1. Ta3C (R-3m, no. 166): r2SCAN theoretical density 15.30 g/cm³, formation energy with respect to competing phases 98 meV per atom, cohesive energy 8.30 eV per atom, electronic density of states at the Fermi level N(EF) 0.44 per eV per atom
2. Ag4TeS5 (I4/m): r²SCAN+rVV10 compression modulus 80 GPa
3. Y3CoO6 (Cmc2_1, no. 36): Boltzmann equation in r²SCAN off-diagonal share of the lattice thermal conductivity at 300 K from r2SCAN Boltzmann transport 12.70 %, mean phonon Γ/ω at 300 K (r2SCAN BTE) 2.65 %
4. BaY2Te4 (Pnma, no. 62): r2SCAN largest eigenvalue of κ_lat (r2SCAN, phonon BTE, T = 300 K) 2.53 W m-1 K-1
5. Ca2RuIrO6 (C2/m, no. 12): r2SCAN largest site-resolved magnetic moment 1.04 μB, μ_0M_s 0.00 T, absolute DOS spin polarization at EF 0.00 %, energy gain of the FM state over the most stable alternative spin configuration -96 meV per magnetic atom
6. Cd(VO)2(PO4)2 (Fdd2, no. 43): HSE06 phonon mean free path at 50% cumulative lattice thermal conductivity at 300 K (BTE, HSE06) 1.4 nm, four-phonon scattering fraction for heat-carrying phonons at 300 K (BTE, HSE06) 20.8 %, bulk-normalised phonon thermal conductivity κph/κph,bulk at grain size d = 50 nm and T = 300 K (HSE06) 93.3 %
7. AgZnMn4Se8 (F-43m, no. 216), (100) surface plane: r2SCAN surface energy γ 0.42 J m-2
8. MgZnSi2P4 (I-4): r2SCAN a-axis lattice thermal conductivity at 300 K (r2SCAN, phonon BTE) 19.36 W m-1 K-1, lattice thermal conductivity along the b axis at 300 K (BTE, r2SCAN) 19.36 W m-1 K-1, r2SCAN BTE lattice thermal conductivity along c at 300 K 19.50 W m-1 K-1, phonon mean free path at 50% cumulative lattice thermal conductivity at 300 K (BTE, r2SCAN) 323.7 nm, directionally averaged lattice thermal conductivity κl at 300 K for a monoisotopic composition (Peierls–Boltzmann equation, r2SCAN) 20.02 W m-1 K-1, four-phonon contribution to the total scattering rate of heat-carrying phonons at 300 K (BTE, r2SCAN) 5.9 %
9. PbTe2 (I4/mcm, no. 140): r2SCAN compression modulus 40 GPa
10. Sr2RhO3 (Immm): r2SCAN volume per atom 15.0 Å3/atom
11. MnFe6Ge (Cmmm, no. 65): r2SCAN volume per atom 12.0 Å3/atom
12. delafossite AgInO2: r²SCAN+rVV10 volume per atom 14.6 Å3/atom [experiment: volume = 14.63 Å³/atom (diffraction)]
13. Sr5Bi3O12 (P-1, no. 2): r2SCAN theoretical density 6.75 g/cm³, formation energy with respect to competing phases 8 meV per atom, cohesive energy 4.64 eV per atom, electronic density of states at the Fermi level N(EF) 0.14 per eV per atom
14. Sc2AgTl (Fm-3m, no. 225), (331) surface plane: r²SCAN+rVV10 surface energy γ 1.39 J m-2
15. CsHg3Bi (I4mm, no. 107), (112) surface plane: r²SCAN+rVV10 surface energy γ 0.33 J m-2
16. ordered Mg0.5Zn0.5O (P3m1, no. 156): r2SCAN largest eigenvalue of κ_lat (r2SCAN, phonon BTE, T = 300 K) 51.33 W m-1 K-1
17. Mg2SiO4 (P-3m1): r2SCAN volume per atom 10.4 Å3/atom [experiment: Mg2SiO4 (Pnma): volume = 10.37 Å³/atom (295 K, diffraction)]
18. Sc2Fe12P7 (P-6), no spin: r2SCAN E_f -0.48 eV per atom
19. KAsTeO6 (P312, no. 149): r2SCAN volume per atom 14.7 Å3/atom
20. double perovskite La2NiPtO6, gap: own: Meep, on r²SCAN mask ΔBF between two pitches 14.7 nm, dense L/S contrast of the mask 99.9 %
21. AgZn2InS4 (I-4, no. 82): HSE06 low-frequency dielectric constant 8.8
22. Li2ThPt2 (R-3m): r2SCAN theoretical density 11.47 g/cm³, formation energy with respect to competing phases -24 meV per atom, cohesive energy 4.98 eV per atom, electronic density of states at the Fermi level N(EF) 0.40 per eV per atom
23. Fe5Ni2 (I4/mmm, no. 139): Meep, on r²SCAN extinction ratio of the wire-grid polariser at a wavelength of 365 nm 30.0 dB, pass-axis transmittance of the wire grid at 365 nm 67 %
24. Pt2SnBi3 (Pm): r²SCAN+rVV10 magnetization M 0.00 Bohr magnetons per atom